Calculated properties

CdHgS2 (space group R3m) / PET-MAD-S 1.6 (machine-learned potential) / volume: 25.8 Å³ per atom
LiTaO3 (space group P4/mbm) / BLYP / hole mass (harmonic mean over directions): 1.749 m_e
Si-II / GGA-PBEsol (remark: without LO-TO splitting) / highest zone-center phonon: 327 cm⁻¹; vs experiment: Si (diamond cubic, Fd-3m): highest zone-centre phonon = 520 cm⁻¹ (single crystal, micro-Raman)
Nb4TiN5 (space group I4/mmm) / GGA-PBEsol (remark: doubtful: it includes the strain energy of another functional's geometry) / formation energy: -1.55 eV per atom